Task: estimate the PBE result for ferroelectric lithium tantalate (space group R3c) (biaxial ε_∥ = -1%, (0001) plane).
Answer: calculated direct gap E_g,dir 3.753 eV
Experiment gives unstrained LiTaO3 (R3c) a smallest direct gap of 4.9 eV (298 K).

Task: estimate the HSE06@PBE result for LaYNb2O8 (space group C2).
Answer: calculated direct gap E_g,dir 5.764 eV

Q: What does HSE06 give for Br6 Mo1 (space group Im-3m)?
A: The calculated direct gap E_g,dir is 1.662 eV.

Task: estimate the HSE06@PBE result for Ba1 Cl6 Sr2 (space group P-6).
Answer: calculated direct gap E_g,dir 5.899 eV

Task: estimate the PBEsol+SOC result for α-cesium chloride (space group Pm-3m) (+1.5% biaxial strain parallel to (001), zero out-of-plane strain).
Answer: calculated direct gap E_g,dir 4.614 eV
When unstrained CsCl (Pm-3m) is measured, the band gap is 8.3 eV.

Task: estimate the HSE06@PBE result for ordered Ga0.75Al0.25N (space group P3m1) (+3% biaxial strain parallel to (0001), zero out-of-plane strain).
Answer: calculated direct gap E_g,dir 3.154 eV
As measured, Ga0.75Al0.25N (alloy, P63mc) has a band gap of 3.95 eV (film, 106 nm, 300 K, spectroscopic ellipsometry).

Q: What does r2SCAN give for Cd4 S1 Se1 Te2 (space group Pm) (biaxial ε_∥ = +2.4%, (001) plane)?
A: The calculated direct gap E_g,dir is 0.357 eV.

Task: estimate the PBE+D3(BJ) result for ordered Ga0.5Al1.5O3 (space group R3).
Answer: calculated direct gap E_g,dir 4.879 eV
Experimentally, Ga0.5Al1.5O3 (alloy, R-3c) has a band gap of 7.88 eV (film, XPS energy-loss onset).

Q: What does SCAN give for Al5 As1 Ga1 P5 (space group Cm)?
A: The calculated direct gap E_g,dir is 2.162 eV.

Task: estimate the HSE06@PBE result for Au1 Cs3 Te1 (space group P63/mmc).
Answer: calculated direct gap E_g,dir 2.716 eV

Task: estimate the HSEsol result for Al1 Ga2 N3 (space group P3m1).
Answer: calculated direct gap E_g,dir 3.391 eV
In experiments on Al1 Ga2 N3 (alloy, P63mc), the band gap is 4.09 eV (film, photoluminescence peak).

Q: What does GW (G0W0 from PBE) give for CO2 (space group P6222)?
A: The calculated direct gap E_g,dir is 9.405 eV.

Task: estimate the GW (G0W0 from PBE) result for InAl3As4 (space group Cm).
Answer: calculated direct gap E_g,dir 2.090 eV

Task: estimate the r2SCAN result for strontium magnesium tungstate (space group I4/m) (biaxial ε_∥ = +1%, (001) plane).
Answer: calculated direct gap E_g,dir 3.436 eV
As measured, unstrained Sr2MgWO6 (I4/m) has an optical gap of 3.6 eV (at room temperature, from the onset of optical absorption).

Q: What does GW (G0W0 from PBE) give for zinc-blende ZnSe (space group F-43m) (-3% biaxial strain in the (001) plane)?
A: The calculated direct gap E_g,dir is 2.399 eV.
In the lab, unstrained ZnSe (cubic, F-43m) shows a band gap of 2.67 eV (300 K).

Task: estimate the PBE0@PBE result for ordered WSe1.75Te0.25 (space group P3m1) (biaxial ε_∥ = -3%, (0001) plane).
Answer: calculated direct gap E_g,dir 2.226 eV

Q: What does HSE06@PBE give for As1 In6 P5 (space group P3m1)?
A: The calculated direct gap E_g,dir is 0.797 eV.

Q: What does HSE06@PBE give for Al2 Ga1 In1 N4 (space group Cm) (ε_[010] = -2.4%, uniaxial)?
A: The calculated direct gap E_g,dir is 2.992 eV.

Task: estimate the PBE result for Ni1 Pt1 Sn2 Zr2 (space group R3m) (ε_[1-100] = +3%, uniaxial).
Answer: calculated direct gap E_g,dir 0.944 eV

Q: What does LDA give for NaCl-type cesium iodide?
A: The calculated direct gap E_g,dir is 3.666 eV.
In the lab, CsI (Pm-3m) shows a band gap of 6.2 eV.

Q: What does LDA give for Hg3 S2 Te1 (space group C2)?
A: The calculated direct gap E_g,dir is 0.606 eV.

Task: estimate the HSE06@PBE result for Ge1 Li8 O8 Si1 (space group Amm2) (ε_[010] = -1.6%, uniaxial).
Answer: calculated direct gap E_g,dir 6.547 eV

Task: estimate the HSE06 result for ordered Ge0.5Sn2.5N4 (space group Pm).
Answer: calculated direct gap E_g,dir 1.702 eV

Task: estimate the HSE06 result for Hf1 O6 Si2 (space group C222).
Answer: calculated direct gap E_g,dir 6.836 eV

Q: What does PBE0 give for Al1 In1 O4 Zn1 (space group R3m)?
A: The calculated direct gap E_g,dir is 4.162 eV.

Q: What does PBE give for a two-dimensional (2D) nanosheet of GST124?
A: The calculated direct gap E_g,dir is 0.821 eV.

Task: estimate the HSE06@PBE result for tantala (space group Pbam).
Answer: calculated direct gap E_g,dir 4.758 eV
Experiment gives Ta2O5 (Amm2) a band gap of 4.0 eV (powder, diffuse reflectance).

Task: estimate the HSE06 result for Ag1 S1 Te1 Y1 (space group Pmm2) (with the lattice vectors of ScAgSTe).
Answer: calculated direct gap E_g,dir 1.067 eV

Task: estimate the LDA result for S4 Sn1 Ti1 (space group I-4).
Answer: calculated direct gap E_g,dir 1.104 eV

Q: What does LDA give for zinc silicon nitride (space group P3m1) (biaxial ε_∥ = +2.4%, (0001) plane)?
A: The calculated direct gap E_g,dir is 0.850 eV.

Q: What does HSE06@PBE give for Ag1 Cs2 S4 Ta1 (space group Fddd)?
A: The calculated direct gap E_g,dir is 3.784 eV.

Task: estimate the PBE result for 10H-silicon carbide (space group P3m1).
Answer: calculated direct gap E_g,dir 3.107 eV
Measurements on SiC (cubic, F-43m) find a smallest direct gap of 6.0 eV (300 K).